Benchmark for Ge-IV

Density. Calculations give 5.479 g/cm³ with PBE, 5.753 g/cm³ with PBEsol, 5.917 g/cm³ with LDA and 5.706 g/cm³ with r2SCAN. Measurements give 5846 kg/m³, or 5.846 g/cm³ (δ, cubic, metastable, decompressed from high pressure).

Lattice constant a. Calculations give 6.883 Å with LDA, 6.965 Å with r2SCAN, 6.948 Å with PBEsol and 7.062 Å with PBE. In the lab it is 6.932 Å.